| crystal | symmetry | system | method | remark | result | measured |
|---|---|---|---|---|---|---|
| hexagonal lithium peroxide | - | - | HSE06@PBE | - | computed energy band gap 4.42 eV | optical gap 3.0 eV (powder, 295 K, UV/Vis diffuse reflectance) |
| lithium arsenate (Li3AsO4) | P-43n | under biaxial strain of +3% in the (001) plane | r²SCAN | - | CBM effective mass 0.58 m_e | - |
| IrGe | P63/mmc | - | DFT-LDA | - | density of electronic states g(E) within roughly 0.2 eV on either side of the Fermi level 0.352 states/eV per atom; average Fermi velocity 8.470 10⁵ m/s; ΔE relative to Pnma 65.16 meV/atom | - |
| HoSe | I4/mmm | - | PET-OMat-S (machine-learned potential) | - | atomic volume 23.5 Å³/atom | HoSe (Fm-3m): volume 22.91 Å³/atom (diffraction) |
| Ga4BAs3Sb2 | Cm | - | r²SCAN | - | heat of formation -0.21 eV/atom | - |
| AgSc2AsSe2 | I-4m2 | - | HSE | - | atomic volume 28.0 Å³/atom | - |
| ScZn3AlO6 | R3m | under 4.5 GPa pressure | DFT-LDA | - | mh* (harmonic average over directions) 1.100 m_e | - |
| AgIrRh4Ni2Al8 | Imm2 | - | r²SCAN | - | atomic volume 13.3 Å³/atom | - |
| FePdS2 | P-6m2 | -1% uniaxial strain along [0001] | GGA-PBEsol | doubtful | magnetocrystalline anisotropy energy E_MCA (positive favors an easy axis) -0.044 meV/atom; MAE density (easy axis if positive) -0.482 MJ/m³; uniaxial tensile stress (negative in compression) -3.418 GPa | - |
| Ba2CuO3 | Immm | +1.2% uniaxial strain along [010] | PBEsol+DMFT | - | long-time d-shell moment in the paramagnet (maximum over sites) 0.052 μ_B; max. d-shell μ_inst 0.677 μ_B; QP mass enhancement 1.174 | - |
| orthorhombic perovskite potassium niobate | - | under 5 GPa pressure | RS-DDH | - | computed energy band gap 3.57 eV | - |
| Ba2Pb2As2O | I4/mmm | - | HSE | doubtful: it includes the strain energy of another functional's geometry | heat of formation -0.98 eV/atom | - |
| Sn3CdS2Se2 | R-3m | - | MACE-MPA-0 (machine-learned potential) | - | lowest zone-center optical phonon frequency (negative if imaginary) 43.79 cm⁻¹ | - |
| C4H4AlI3N2 | P-1 | on the lattice of C4H4GaI3N2 | r2SCAN+D3(BJ) | doubtful | mh* (harmonic average over directions) 2.272 m_e | - |
| BaCaSn2O6 | P4/mmm | - | PBEsol+D3 | - | heat of formation -2.30 eV/atom | - |
| Y3Cu4Al2 | C2/m | - | HSE | - | density of electronic states g(E) within roughly 0.2 eV on either side of the Fermi level 0.530 states/eV per atom | - |
| OsHBr2Cl4 | C2/m | -3% (100) biaxial strain, out-of-plane dimension fixed | r2SCAN+D3(BJ) | - | maximum local spin moment 1.987 μ_B; total energy per atom referenced to zero strain 6.163 meV/atom; average in-plane normal stress (+ tensile, − compressive) -1.341 GPa | - |
| KHgTe | C2/m | - | GGA-PBEsol | - | crystallographic density Dx 5.849 g cm⁻³; average nearest-neighbour interatomic distance 3.044 Å; lattice constant a 11.83 Å; lattice parameter b 4.745 Å; c 7.551 Å; conventional unit cell angle β 100.3 deg | - |
| Y2ZnMnO6 | C2/m | ferromagnetic | GGA-PBEsol | - | mh* (harmonic average over directions) 2.397 m_e; maximum local spin moment 2.402 μ_B | - |
| ScAuAl | P-62c | -1.6% biaxial strain in the (10-10) plane | SG4 | doubtful: the k-mesh, or the interpolation on it, may be too coarse | total energy per atom referenced to zero strain 5.729 meV/atom | - |
| VMoAlGe3 | Cm | lattice parameters set to VMoSiGe3 values | TASK | - | density of electronic states g(E) within roughly 0.4 eV on either side of the Fermi level 0.429 states/eV per atom | - |
| Ni4SnSb | P4mm | - | DFT-LDA | - | atomic volume 13.7 Å³/atom | - |
| high-temperature hexagonal barium aluminate | - | under biaxial strain of -1.2% in the (0001) plane | mBJ | - | CBM effective mass 0.52 m_e | - |
| LaY2Co4Ga2 | C2/m | - | GGA-PBEsol | - | density of electronic states g(E) within roughly 0.2 eV on either side of the Fermi level 0.912 states/eV per atom; spin polarization P close to the Fermi level -9.55 %; maximum local spin moment 0.480 μ_B | - |
| PtS | P42/m | +0.75% shear strain between [100] and [001] | r²SCAN | - | CBM effective mass 0.71 m_e | - |
| K7Li5Sb4O16 | P2 | - | r2SCANh | - | computed energy band gap 3.79 eV | - |
| Tl2PbGe2Te4 | C2/m | - | SevenNet-0 (machine-learned potential) | - | atomic volume 33.1 Å³/atom | - |
| VPbGe | P3112 | - | PBEsol+SOC | - | density of electronic states g(E) within roughly 0.2 eV on either side of the Fermi level 0.721 states/eV per atom; maximum local spin moment 0.407 μ_B; maximum absolute local orbital moment 0.003 μ_B | - |
| BeZnTe2 | P-4m2 | +1.5% (001) biaxial strain, out-of-plane dimension fixed | HSE06@PBE | - | computed Eg^dir 2.784 eV | - |
| Ga2AlPS3 | Cm | - | r²SCAN | doubtful | mh* (harmonic average over directions) 0.843 m_e | - |
| Sr2Fe4GeP3 | Amm2 | - | DFT-LDA | doubtful: it includes the strain energy of another functional's geometry | heat of formation -0.84 eV/atom | - |
| Cr3GaTiSe8 | R3m | magnetic ordering: UUD | HSE | - | computed energy band gap 0.87 eV | - |